Simulation summary

## CuNbO₃ (No. 12)
DFT-HSE06 results
calculated least direct gap: 2.25 eV
measured: smallest direct gap = 2.09 eV (powder, diffuse reflectance)

## beta-tellurium monoiodide (No. 12)
AFQMC on cohesion (with the RPA's size correction) results
cohesive energy by AFQMC: 1.98 eV per atom
share of the cohesive energy that comes from correlation: 92 %

## CaZn₂P₂ (No. 164)
AFQMC on cohesion (with the RPA's size correction) results
cohesive energy by AFQMC: 3.05 eV per atom
share of the cohesive energy that comes from correlation: 45 %

## SiNCl (No. 29)
AFQMC on cohesion (against r2SCAN) results
correction by AFQMC to the cohesive energy: 0.08 eV per atom

## CaCu₃Ni₄O₁₂ (No. 204)
DFT-r2SCAN results
volume: 9 Å³ per atom

## Ag₂GaBO₄ (No. 82), (210) face
DFT-r2SCAN results
surface energy: 0.9 J/m²

## Pb₄Hf₃TeO₁₃ (No. 160)
DFT-HSE06 results
calculated least direct gap: 3.22 eV

## Co₅GaS₈ (No. 216)
DFT-r2SCAN results
largest atomic moment: 1.79 μB

## Ca₂HgAs₂ (No. 36)
r2SCAN+rVV10 results
energy of formation: -1.0 eV per atom

## o-erbium manganite
DFT-r2SCAN results
bulk modulus: 181 GPa

## BaRu₆Rh₆Si₆ (No. 166), nonmagnetic calculation
DFT-r2SCAN results
density: 8.69 g/cm³
cohesive energy: 5.85 eV/atom
states at Fermi level: 0.689 per eV per atom

## Nb₃Fe₂₀B₆ (No. 225)
DFT-r2SCAN results
net moment: 1.5 μB per atom

## LiIO4·3H2O (P63mc)
DFT-HSE06 results
calculated least direct gap: 4.41 eV
calculated band gap with spin-orbit coupling: 4.39 eV

## Co₄SnS₈ (No. 216)
DFT-r2SCAN results
bulk modulus: 82 GPa

## LiNb2O5 (P1)
DFT-r2SCAN results
density: 4.89 g/cm³
energy above competing phases: 59 meV/atom
cohesive energy: 6.32 eV/atom

## Ga2Te3 (Cc)
r2SCAN+rVV10 results
shear modulus: 20 GPa
Young's modulus: 49 GPa